GGA-PBEsol predicts that rhombohedral Ba₂LaRuO₆ (R-3, No. 148) has a cell parameter a of 6.055 Å and a c of 14.55 Å.
GGA-PBE predicts that Ga substituting for Si in beta-Y2Si2O7 (C2/m) (25% Ga) has a cell parameter a of 6.900 Å, a cell parameter along the b axis of 9.218 Å, a c of 4.899 Å, an average distance from the dopant site to its 4 nearest neighbors of 1.841 Å and a ΔV/V (per-atom volumes) of 3.720 %.
GGA-PBE gives substitutional Mn ($\mathrm{Mn_{Mo}}$) in molybdenum (Mo) (Im$\bar{3}$m) (substitution level 1/32) a cell parameter a of 3.157 Å, an average distance from the dopant site to its 8 nearest neighbors of 2.736 Å and a ΔV/V (per-atom volumes) of -0.590 %.
GGA-PBEsol predicts that Li$_{5}$TaO$_{5}$ (C2/m) has a cell parameter a of 9.690 Å, a cell parameter along the b axis of 3.995 Å and a c of 5.787 Å.
GGA-PBE predicts that an Au atom occupying a Zn lattice site ($\mathrm{Au_{Zn}}$) in BeZnSe$_{2}$ (I$\bar{4}$2d) (substitution level 1/8) has a cell parameter a of 5.472 Å, a c of 10.89 Å, an average distance from the dopant site to its 4 nearest neighbors of 2.591 Å and a ΔV/V (per-atom volumes) of 0.725 %.
GGA-PBE predicts that hafnium silicon selenide (HfSiSe) (P4/nmm) has a cell parameter a of 3.551 Å and a c of 9.151 Å. Experimentally, it has a = 3.63, c = 8.32 Å (diffraction).
DFT-LDA gives a Zn atom occupying an Al lattice site ($\mathrm{Zn_{Al}}$) (10-fold site) in RuCuAl$_{4}$ (R$\bar{3}$m) (x_Zn = 25%) a cell parameter a of 4.020 Å, a c of 20.29 Å, an average distance from the dopant site to its 10 nearest neighbors of 2.707 Å and a ΔV/V (per-atom volumes) of -0.480 %.
GGA-PBEsol gives Zr substituting for Ti (site 1 of 2) in MgCdTi2O6 (R3) (1 in 8) a cell parameter a of 5.196 Å, a c of 14.27 Å, an average distance from the dopant site to its 6 nearest neighbors of 2.090 Å and a ΔV/V (per-atom volumes) of 1.777 %.
r²SCAN predicts that ZrWS$_{4}$ (Pc) has a cell parameter a of 6.098 Å, a cell parameter along the b axis of 6.071 Å, a c of 6.381 Å and a ∠(a, c) of the conventional cell of 100.9 degrees.
DFT-LDA gives Pt2GeSi (Pmn21) a cell parameter a of 3.614 Å, a cell parameter along the b axis of 5.668 Å, a c of 5.937 Å, a ρ of 13.40 g cm⁻³, a mean nearest-neighbour distance of 2.440 Å and a separation of the closest pair of atoms of 2.403 Å.
PBE+D3(BJ) predicts that orthorhombic Mo₃ReS₈ (Pmm2, No. 25) has a cell parameter a of 3.133 Å, a cell parameter along the b axis of 12.04 Å and a c of 5.449 Å.
r²SCAN gives a N atom occupying a C lattice site ($\mathrm{N_{C}}$) (site 1 of 4) in ZrTa$_{7}$C$_{8}$ (P2/m) (x_N = 12.5%) a cell parameter a of 5.502 Å, a cell parameter along the b axis of 3.168 Å, a c of 10.52 Å, an average distance from the dopant site to its 6 nearest neighbors of 2.290 Å and a ΔV/V (per-atom volumes) of -0.493 %.
GGA-PBE gives Ga$_{8}$PAs$_{7}$ (Cm) a cell parameter a of 13.40 Å, a cell parameter along the b axis of 4.044 Å, a c of 14.00 Å, a ρ of 4.948 g cm⁻³, a mean nearest-neighbour distance of 2.462 Å and a ∠(a, c) of the conventional cell of 100.0 degrees.
r²SCAN gives Mo substituting for Ti in Ti2HfCN2 (P-3m1) (1 in 8) a cell parameter a of 3.123 Å, a c of 7.497 Å, an average distance from the dopant site to its 6 nearest neighbors of 2.231 Å and a ΔV/V (per-atom volumes) of 0.278 %.
GGA-PBEsol gives a Pd atom occupying a Cu lattice site ($\mathrm{Pd_{Cu}}$) in Cu$_{2}$Ga$_{2}$S$_{3}$Se (C2) (x_Pd = 25%) a cell parameter a of 12.03 Å, a cell parameter along the b axis of 5.389 Å, a c of 5.408 Å, an average distance from the dopant site to its 4 nearest neighbors of 2.380 Å and a ΔV/V (per-atom volumes) of 1.560 %.
GGA-PBE gives a Hf atom occupying an In lattice site ($\mathrm{Hf_{In}}$) in InAlSb$_{2}$ (Pmm2) (substitution level 1/8) a cell parameter a of 5.646 Å, a cell parameter along the b axis of 5.680 Å, a c of 3.252 Å, an average distance from the dopant site to its 8 nearest neighbors of 3.122 Å and a ΔV/V (per-atom volumes) of 0.211 %.
r²SCAN predicts that Cd substituting for Al in Sc2InAlN4 (Pmm2) (1 in 4) has a cell parameter a of 3.186 Å, a cell parameter along the b axis of 4.548 Å, a c of 6.279 Å, an average distance from the dopant site to its 6 nearest neighbors of 2.385 Å and a ΔV/V (per-atom volumes) of 2.790 %.
PBE+D3(BJ) predicts that a Sb atom occupying a Se lattice site ($\mathrm{Sb_{Se}}$) (next to 3 Mo) in TaMoS$_{2}$Se$_{2}$ (R3m) (substitution level 1/8) has a cell parameter a of 3.309 Å, a c of 36.07 Å, an average distance from the dopant site to its 3 nearest neighbors of 2.756 Å and a ΔV/V (per-atom volumes) of 0.244 %.
GGA-PBE gives HfNbAlC (P$\bar{6}$m2) a cell parameter a of 3.177 Å and a c of 28.50 Å.
GGA-PBEsol predicts that Mg$_{2}$SnGeN$_{4}$ (Pc) has a cell parameter a of 5.332 Å, a cell parameter along the b axis of 6.776 Å, a c of 5.691 Å, a ρ of 4.780 g cm⁻³, a mean nearest-neighbour distance of 1.967 Å and a ∠(a, c) of the conventional cell of 90.02 degrees.
GGA-PBE predicts that Hf substituting for Lu in LuYAl2O6 (Imm2) (1 in 4) has a cell parameter a of 5.262 Å, a cell parameter along the b axis of 7.443 Å, a c of 5.257 Å, an average distance from the dopant site to its 5 nearest neighbors of 2.195 Å and a ΔV/V (per-atom volumes) of -0.233 %.
GGA-PBEsol predicts that a Fe atom occupying a Zn lattice site ($\mathrm{Fe_{Zn}}$) in MgCdZnO$_{3}$ (Cm) (substitution level 1/6) has a cell parameter a of 11.12 Å, a cell parameter along the b axis of 3.325 Å, a c of 4.724 Å, an average distance from the dopant site to its 4 nearest neighbors of 1.917 Å and a ΔV/V (per-atom volumes) of 0.323 %.
r²SCAN predicts that GaAl$_{3}$O$_{6}$ (P1) has a cell parameter a of 2.932 Å, a cell parameter along the b axis of 5.679 Å and a c of 6.131 Å.
GGA-PBE gives Pt2CuAl (P4/mmm) a cell parameter a of 3.997 Å and a c of 3.533 Å.
r²SCAN+D3(BJ) predicts that Hf substituting for Zr in ZrMoS4 (R3m) (1 in 4) has a cell parameter a of 3.357 Å, a c of 36.55 Å, an average distance from the dopant site to its 6 nearest neighbors of 2.506 Å and a ΔV/V (per-atom volumes) of -0.226 %.
GGA-PBEsol predicts that MnCoS$_{2}$ (R$\bar{3}$m) has a cell parameter a of 3.428 Å, a c of 15.99 Å, a ρ of 5.450 g cm⁻³, a mean nearest-neighbour distance of 2.351 Å and a separation of the closest pair of atoms of 2.313 Å.
GGA-PBEsol gives CZTS (Cu$_{2}$ZnSnS$_{4}$) (I$\bar{4}$2m) a cell parameter a of 5.375 Å and a c of 10.77 Å. When Cu2ZnSnS4 (I-42m) is measured, a = 5.427, c = 10.848 Å (kesterite, powder, X-ray diffraction).
GGA-PBEsol predicts that MoGeSi (I4mm) has a cell parameter a of 3.243 Å, a c of 8.006 Å, a ρ of 7.755 g cm⁻³, a mean nearest-neighbour distance of 2.616 Å and a separation of the closest pair of atoms of 2.614 Å.
GGA-PBE predicts that Ge$_{2}$BiSbTe$_{5}$ (Cm) has a cell parameter a of 13.77 Å, a cell parameter along the b axis of 6.168 Å, a c of 9.716 Å, a ρ of 6.218 g cm⁻³, a mean nearest-neighbour distance of 2.873 Å and a ∠(a, c) of the conventional cell of 133.9 degrees.
GGA-PBE predicts that PdNi (R$\bar{3}$m) has a cell parameter a of 2.700 Å, a c of 12.71 Å, a ρ of 10.26 g cm⁻³, a mean nearest-neighbour distance of 2.629 Å and a separation of the closest pair of atoms of 2.629 Å.
PBE+D3(BJ) predicts that antimony selenoiodide (SbSeI) (P2$_{1}$/c) has a cell parameter a of 4.109 Å, a cell parameter along the b axis of 10.39 Å and a c of 8.629 Å.
GGA-PBE predicts that I substituting for S (3-fold site) in a sheet of Bi4S3Te3 (1 in 6) has a cell parameter a of 4.345 Å, a cell parameter along the b axis of 7.369 Å, a thickness excluding van der Waals radii of 7.689 Å, an average distance from the dopant site to its 3 nearest neighbors of 3.252 Å and a relative variation of the area per atom of 4.255 %.